DFT results

Crystal & Symmetry & Method & Remark & Calculated E$_{gap}$ [eV] & observed \\
\hline
Br6 Hf1 Sn1 & R$\bar{3}$ & HSE06 hybrid DFT & - & 2.80 & - \\
sulvanite-type Cu$_{3}$VSe$_{4}$ & - & DD-r2SCANH with spin-orbit coupling & - & 1.73 & - \\
Al1 Ge1 Pr1 & I4$_{1}$md & r2SCAN meta-GGA & 4f levels left out & 0.00 & - \\
H8 Ir1 La1 Li2 & P$\bar{3}$ & HSE06 hybrid DFT & - & 2.95 & - \\
Rb2PbTe2 & Pnma & HSE06 hybrid DFT & - & 1.52 & - \\
matlockite-type BiOI & - & HSE06 hybrid DFT & - & 2.33 & band gap 1.89 eV (matlockite (PbFCl type), single crystal, indirect) \\
B2 Ba1 O6 Pb1 & R$\bar{3}$ & HSE06+D3 & - & 3.85 & - \\
Ce1 Fe1 Ge3 & I4mm & r2SCAN meta-GGA & - & 0.00 & band gap 0 eV (a metal, no gap) \\
3R delafossite YCuO$_{2}$ & - & HSE06 hybrid DFT & - & 3.92 & YCuO2 (phase not stated): optical gap 3.5 eV \\
Bi1 F7 Pb2 & Imm2 & r2SCAN meta-GGA & - & 4.95 & - \\
Sb1 Tm1 Zr1 & I4/mmm & r2SCAN meta-GGA & 4f levels left out & 0.00 & - \\
Hf1 Ni1 P1 & Pnma & r2SCAN meta-GGA & - & 0.00 & - \\
KYF4 & P4/mmm & r2SCAN meta-GGA & - & 7.25 & - \\
cubic K$_{2}$Sn$_{2}$O$_{3}$ & - & HSE06 hybrid DFT & - & 1.75 & - \\
Li4NCl & R-3m & HSE06 hybrid DFT & - & 2.84 & - \\
As4 Cl1 Na1 O6 & P6/mmm & HSE06 hybrid DFT & - & 4.50 & - \\
Sc16Sn4O19F18 & P1 & HSE06+D3 & - & 2.44 & - \\
C$_{5}$H$_{3}$O$_{4}$ & P2$_{1}$/c & DD-r2SCANH & - & 6.45 & - \\
H1 Rb1 S1 & P2$_{1}$/m & HSE06 hybrid DFT & - & 4.32 & - \\
ordered LaI$_{1.5}$Br$_{1.5}$ & P$\bar{6}$ & HSE06 hybrid DFT & - & 3.76 & - \\
As1 Nb1 Ru1 & Pnma & DFT (PBEsol) & - & 0.00 & - \\
palmierite-type Sr$_{3}$V$_{2}$O$_{8}$ & - & DD-r2SCANH with spin-orbit coupling & - & 6.63 & optical gap 3.85 eV (rhombohedral, fundamental absorption boundary, optical absorption) \\
Cl12 Ge3 Y2 & P$\bar{3}$ & HSE06 hybrid DFT & - & 4.10 & - \\
Ir1 Sr2 & I4/mcm & DFT (PBE) & - & 0.00 & - \\